DFT results

Formula & Space group & Case & Functional & Remark & Result & observed \\
\hline
CoRh3O6 & P21 & (001) surface, no spin & r²SCAN & - & valence band maximum below the vacuum level 5.02 eV & - \\
RaSrO2 & P4/nmm & - & r²SCAN & - & formation enthalpy -2.70 eV/atom & - \\
KAlSbH(11-20) & P3m1 & - & r²SCAN+rVV10 & - & valence band maximum below the vacuum level 4.40 eV & - \\
NaAs4O6Cl & P6/mmm & - & optB86b-vdW & - & mean atomic volume 17.2 Å³/atom & - \\
cubic Laves phase LaOs2(111) & - & alternative termination & GGA-PBE & - & surface energy per unit area 1.46 J m-2 & - \\
Ba2CuSi(310) & Cmcm & - & r²SCAN & - & work function 2.10 eV & - \\
K4ZnO3 & Aea2 & - & r²SCAN & - & formation enthalpy -1.33 eV/atom & - \\
YbPtGe & Pnma & - & r²SCAN+rVV10 & - & magnetic moment per atom 0.00 μB/atom & saturation moment per atom = 0.3667 μB (single crystal, along c, magnetization at 2 K) \\
GaP with 10^15.6 beryllium dopant atoms per cubic centimetre, synthesized at 750 °C with the anion share set to 0 & - & - & HSE (33% exact exchange) defect calculations & - & acceptor level EA 0.0392 eV & - \\
Ca(HF)(AsF6)2 & P2_1/c & substitutional Se impurity at the As site (Se_As) & the study of a defect in HSE06 (on r²SCAN's structures) & - & EC − ED of the dopant (HSE06) 3.94 eV; acceptor transition level of the defect above the valence band maximum (HSE06) 4.11 eV; HSE06 depth of the defect's deepest level from the nearer band edge 3.94 eV & - \\
Na2LiAu3(0001) & P6_3/mmc & - & RPBE & - & DFT (RPBE) adsorption energy for N* 2.34 eV & - \\
Ca3MgV2O9 & C2/c & - & r²SCAN & - & formation enthalpy -3.01 eV/atom & - \\
CuCdI3 & P3m1 & - & optB86b-vdW & - & density 5.79 g cm⁻³ & - \\
Ba2FeO4 & I4/mmm & neutral O vacancy (V_O), O-rich regime & r²SCAN+U & - & E_form 1.37 eV & - \\
BiCuTe2 & P63mc & - & r²SCAN+rVV10 & - & density 7.53 g cm⁻³; energy above the convex hull of competing phases 41 meV/atom; cohesive energy (E_coh) 3.07 eV/atom & - \\
KCu3S2 & C2/m & - & HSE06 & - & calculated band-gap energy 1.53 eV & band gap = 1.46 eV (powder, UV-vis absorption) \\
Rb2Si3B2O10 & Fdd2 & - & r²SCAN & - & magnetic moment per atom 0.00 μB/atom & - \\
vacancy-ordered double perovskite Rb2PtBr6 & - & H in an interstitial position (H_i) & r²SCAN+rVV10, against HSE06's band edges & - & EC − ED 1.06 eV; deepest defect energy level (above the VBM or below the CBM, whichever is closer) 1.02 eV & - \\
type-A NiSi2/Si interface with Ir first and a doping concentration of 3 × 10²⁰ cm⁻³ & - & - & GGA-PBE & - & work of separation 2.40 J m-2 & - \\
CdI(01-13) & P-3m1 & - & r²SCAN+D4 & - & surface energy per unit area 0.16 J m-2 & - \\
NdScTe3 & Cmcm & - & LDA & - & mean atomic volume 28.4 Å³/atom & - \\
kotulskite (PdTe) & - & (10-10) facet, sites: 1 & RPA, on RPBE's structures & - & ΔE_H* (RPA) 0.31 eV & - \\
RhPtSb & Pnma & - & r²SCAN & - & formation enthalpy -0.31 eV/atom & - \\
cubic perovskite PbMnO3 & - & - & r²SCAN+U & - & maximum magnetic moment on an individual atom 2.87 μ_B; magnetisation μ0M 0.61 T; abs(P(EF)) 89 %; energy gain of the FM state over the most stable alternative spin configuration 12.5 meV per magnetic atom & - \\
PrFe2Si2(001) & I4/mmm & - & RPBE & on (001), nearest to Pr and Si & dissociative adsorption barrier of gas-phase NH3 (RPBE) 0.40 eV; RPBE activation energy for NH3* dissociation 0.87 eV; RPBE transition-state energy for NH3 dissociation 0.40 eV; RPBE dissociative adsorption energy of NH3 (adjacent fragments) -0.19 eV & - \\
Au(111) surface under −2% strain & - & - & RPBE with the computational hydrogen electrode & - & overpotential for O₂ reduction 0.788 V & - \\
H|Si1Ge1|CN at −1.5% strain with 20×10¹² electrons per cm² & - & - & VASP (PBE, rigid bands) & - & Stark shift ΔEg -78 meV; capacitance-equivalent thickness t_CET 1.66 nm & - \\
BaGa2SiTe6 & I422 & (100) surface & r²SCAN+rVV10 & - & valence band maximum below the vacuum level 5.28 eV & - \\
Tl2TiTeO6 & R3 & - & rev-vdW-DF2 & - & magnetic moment per atom 0.00 μB/atom & - \\
PdAl & P213 & - & r²SCAN & - & formation enthalpy -0.93 eV/atom & PdAl (phase not stated): formation enthalpy = -39 kcal/mol (298 K) \\
ZnTe with 10^19.87 phosphorus dopant atoms per cubic centimetre, synthesized at 1000 °C with the anion share set to 0.2 & - & - & VASP (PBEsol with hybrid band edges) & - & log₁₀ of the valence-band hole concentration in cm⁻³ 19.77; acceptor level EA 0.0447 eV; log10 of the compensating charge concentration in cm⁻³ 19.17; solute supersaturation Δμ 0.226 eV & - \\
CsAu3Ga2Sb2 & P-4m2 & - & r²SCAN+rVV10 & - & formation enthalpy -0.19 eV/atom & - \\